Simulation summary

compound & space group & case & method & remark & result & lab value \\
\hline
NiAs-type MgTe & P63/mmc & +1.5% biaxial strain in the (11-20) plane & HSE06 & - & calculated energy band gap 1.46 eV & unstrained MgTe (phase not stated): band gap 3.49 eV \\
K2TiRuO6 & Fm-3m & - & SevenNet-0 (machine-learned potential) & without LO-TO splitting & highest phonon wavenumber at q = 0 (without LO–TO splitting) 807 cm⁻¹ & - \\
LiAlO2 & Pna21 & - & PBEsol & - & formation energy -2.76 eV per atom & LiAlO2 (P41212): formation enthalpy -3.08 eV/atom (298 K, Kubaschewski's thermochemical tables) \\
Ga2AlAs3 & I-4m2 & - & r2SCAN & - & minimum optical phonon frequency ω$_{min}$ at the Γ point (imaginary modes negative) 74.10 cm⁻¹; κ$_{l}$,avg (300 K) 36.23 W/m-K; lattice thermal conductivity perpendicular to the c axis at 300 K 39.40 W/m-K; Tr(κ$_{L}$)/3 at 300 K with zero isotopic mass variance 36.88 W/m-K & - \\
monoclinic ordered W$_{0.75}$Mo$_{0.25}$SO & #6 & uniaxial [100] strain of -2% & r2SCAN+D3(BJ) & - & calculated energy band gap 0.94 eV & - \\
orthorhombic CaCdCu$_{4}$O$_{6}$ & #25 & biaxial ε$_{∥}$ = +1.5%, (100) plane & OFR2 & - & electronic density of states near the Fermi level (within about 0.4 eV) 0.291 states/eV per atom & - \\
rhombohedral KLaS$_{2}$ (potassium lanthanum sulfide) & #166 & uniaxial [1$\bar{1}$00] strain of +1.5% & DD-RSH-CAM+SOC & - & calculated smallest direct gap 4.505 eV & - \\
tetragonal Au$_{2}$SbCuIn$_{2}$ & #115 & - & r2SCAN+SOC & - & atomic volume 22.3 A^3/atom & - \\
wurtzite GaN & P63mc & - & r2SCAN & - & atomic volume 11.4 A^3/atom & volume 11.52 Å³/atom (diffraction) \\
hexagonal CaCdOS & #186 & - & PBEsol & - & formation energy -1.74 eV per atom & - \\
monoclinic VP$_{4}$ (vanadium tetraphosphide) & #15 & biaxial ε$_{∥}$ = -0.8%, (100) plane & HSE06 & - & minimum optical phonon frequency ω$_{min}$ at the Γ point (imaginary modes negative) 120.8 cm⁻¹ & - \\
rhombohedral PbSi$_{3}$CGe$_{3}$ & #160 & - & HSE12 & - & electronic density of states near the Fermi level (within about 0.2 eV) 0.022 states/eV per atom & - \\